iron(II) diphosphate in C2/m, +1% strain applied along the [010] axis by r²SCAN => net magnetic moment 0.73 μB/atom
MnNiSb2 in P-3m1 by HSE06 (remark: not the ground state) => volume 20.3 Å³/atom
PSN in C2/m by r²SCAN => onset of strong absorption (10 per μm) 3.671 eV, reflectance at 589 nm 20.92 %, refractive index at 589 nm 2.686, extinction coefficient at 589 nm 0.000, refractive index at 193 nm 2.414, extinction coefficient at 193 nm 1.724
TlC4O2F2 in P-1 by PBEsol => mean electron effective mass 1.40 m_e
CFN in Pmmn by rev-vdW-DF2 => mean electron effective mass 0.75 m_e
AuSbO2 in R-3m, biaxially strained by -3% in the (0001) plane by PBEsol => energy relative to the unstrained cell 9.495 meV/atom, mean in-plane stress, positive in tension -2.780 GPa
TaSi4C5 in P3m1 by PET-MAD-S 1.6 (machine-learned potential) => volume 11.1 Å³/atom
La2Y2In2O in I4/mmm, in the unit cell of La2Sc2In2O by PBEsol => mean distance to the nearest neighbour 2.675 Å, mean distance from the Y site to its 2 nearest neighbours 2.248 Å
Nb6Pt7 in R-3m by PBEsol => formation energy -0.47 eV/atom
SnW2O8 in P-3m1 by r2SCAN+D3(BJ) => mean electron effective mass 1.75 m_e
Pd2CdAuZn in Cmcm by vdW-DF-C09 => density of states within about 0.2 eV of the Fermi level 0.276 states/eV per atom
Sc2VAlO6 in R3 by LDA+U => largest spin moment on one atom 1.804 μB
Hf5Ni3 in P4/mmm, in the unit cell of Ti5Ni3 by HLE17 => calculated band gap 0.00 eV
K2ZnGeSe4 in P4/nbm by SevenNet-0 (machine-learned potential) => lowest optical phonon at the zone centre (negative if imaginary) 34.76 cm⁻¹
Zr3TiO8 in I-42m, +1.6% biaxial strain in the (001) plane, other dimensions held by HSE06 (remark: doubtful) => hole mass (harmonic mean over directions) 1.717 m_e
MoPd4 in I4/m, biaxially strained by +3% in the (001) plane by MEAM (force field) => energy relative to the unstrained cell 11.72 meV/atom, mean in-plane stress, positive in tension 3.873 GPa
bismuthyl fluoride in R-3m by AM05 => calculated band gap 3.11 eV; vs observed: BiOF (P4/nmm): band gap 3.93 eV (powder, diffuse reflectance)
2H-lead diiodide by GLLB-SC => calculated smallest direct gap 3.743 eV; vs observed: band gap 2.4 eV
C6H6O4 in P21, at 2 GPa by r2SCAN+D3(BJ) => longest distance from H to its first shell of neighbours 1.092 Å, change in volume -10.13 %
Heusler MnNi2Sb in Fm-3m, +2% uniaxial strain along [001] by PET-OMat-S (machine-learned potential) => energy relative to the unstrained cell 0.148 meV/atom, uniaxial stress, positive in tension 0.147 GPa
CaAuGa6 in P4/mmm by MACE-MPA-0 (machine-learned potential) => volume 20.5 Å³/atom
TaWN2 in P-6m2, -3.6% biaxial strain in the (0001) plane, other dimensions held by LDA (VWN) => density of states within about 0.2 eV of the Fermi level 0.354 states/eV per atom, mean Fermi velocity 6.407 10⁵ m/s
Y2ScAlN4 in I-4m2 by HLE17 => onset of strong absorption (10 per μm) 1.994 eV, reflectance at 589 nm 27.96 %, refractive index at 589 nm 3.146, extinction coefficient at 589 nm 0.527, refractive index at 193 nm 2.138, extinction coefficient at 193 nm 1.461
Nb3MoSe2Te6 in P3m1 by revTPSS (remark: doubtful: it includes the strain energy of another functional's geometry) => formation energy -0.53 eV/atom